1. InGaAsP (Pmm2): PET-OMAD-S (machine-learned potential) volume 24 Å3/atom
2. PbSrTi₂O₆ (P4/mmm): MACE-MPA-0 (machine-learned potential) volume 12 Å3/atom
3. defect chalcopyrite ZnGa₂S₄ (I4̄): MACE-MPA-0+D3(BJ) (machine-learned potential) volume 21 Å3/atom
4. pyrochlore Lu₂Ti₂O₇ (Fd3̄m): SevenNet-0 (machine-learned potential) volume 12 Å3/atom
5. LaLuO₃ (P3m1), at 8 GPa: PBEsol volume 14 Å3/atom
6. GeSi3O8 (C2/m), +2% uniaxial strain along [001]: PET-MAD-S 1.6 (machine-learned potential) volume 8 Å3/atom
7. VTaC₂ (I4₁/amd), uniaxially strained by +1% along [100]: PET-OMat-S (machine-learned potential) volume 10 Å3/atom
8. tetragonal perovskite SrHfO₃: PBE volume 14 Å3/atom
9. LiFePO4 (R-3), +3% biaxial strain in the (0001) plane: PBE (remark: not the ground state) volume 12 Å3/atom; vs experimental value: unstrained LiFePO4 (Pnma): volume 10.41 Å³/atom (diffraction)
10. GeSi₅ (Cm): Tersoff (force field) volume 22 Å3/atom
11. AlGaP2 (P3m1): GFN1-xTB (tight binding) volume 22 Å3/atom
12. ilmenite NaNbO₃: PBE volume 13 Å3/atom; vs experimental value: volume 12.83 Å³/atom (diffraction)
13. Ca₂FeNbO₆ (P4/mmm): PBEsol volume 12 Å3/atom
14. Ti₂Nb₃N₅ (R3̄m): MACE-MPA-0 (machine-learned potential) volume 10 Å3/atom
15. Ba₂LaAsO₆ (Fm3̄m): PBEsol volume 15 Å3/atom
16. cubic perovskite BaRuO₃ (Pm3̄m), at 4 GPa: r2SCAN (remark: doubtful) volume 13 Å3/atom; vs experimental value: BaRuO3 (R-3m) at ambient pressure: volume 13.78 Å³/atom (diffraction)
17. CdZn₅Se₆ (P3m1): PBE+D3 volume 24 Å3/atom
18. TiSiC₂ (P6₃mc): SevenNet-l3i5 (machine-learned potential) volume 12 Å3/atom
19. Ba₂PbSn₃O₉ (P4/mmm), uniaxially strained by +3% along [100]: MACE-MPA-0 (machine-learned potential) volume 15 Å3/atom
20. Zr₂Si₃O₁₀ (C2): PBE (remark: doubtful: it relaxed to a cell whose proportions differ from the given one's by over 8%) volume 28 Å3/atom
21. Ga₂Al₃P₂As₃ (R3m): MACE-MPA-0 (machine-learned potential) volume 22 Å3/atom
22. TiSi2O6 (C2), -1.5% biaxial strain in the (001) plane: rigid-ion Morse (force field) volume 14 Å3/atom
23. Sn₂HfRuO₆ (P4/mmm): MACE-MPA-0 (machine-learned potential) volume 14 Å3/atom
24. AlBN₂ (P3m1), at 2 GPa: rev-vdW-DF2 volume 8 Å3/atom
25. Sn₂HfS₅Se (P3m1): rev-vdW-DF2 volume 23 Å3/atom
26. alpha-GeS, uniaxially strained by +2% along [001]: LDA volume 19 Å3/atom; vs experimental value: unstrained GeS (Pnma): volume 20.48 Å³/atom (diffraction)
27. LaNiAl₂ (Cmmm), -0.75% (001) biaxial strain: PBEsol volume 20 Å3/atom
28. AlTaSe₄ (I4₁md): r2SCAN volume 23 Å3/atom
29. rock-salt SrS (Fm3̄m), uniaxially strained by +2% along [001]: WC volume 27 Å3/atom; vs experimental value: unstrained SrS (Fm-3m): volume 27.26 Å³/atom (diffraction)
30. ZrN (P6₃/mmc), +0.75% (101̄0) biaxial strain: PBE volume 12 Å3/atom; vs experimental value: unstrained ZrN (Fm-3m): volume 11.99 Å³/atom (diffraction)
31. NbC (P6₃mc): PET-OMat-S (machine-learned potential) volume 14 Å3/atom; vs experimental value: NbC (Fm-3m): volume 11.16 Å³/atom (diffraction)
32. BiTeCl (P63mc): PET-OMat-S+D3(BJ) (machine-learned potential) volume 33 Å3/atom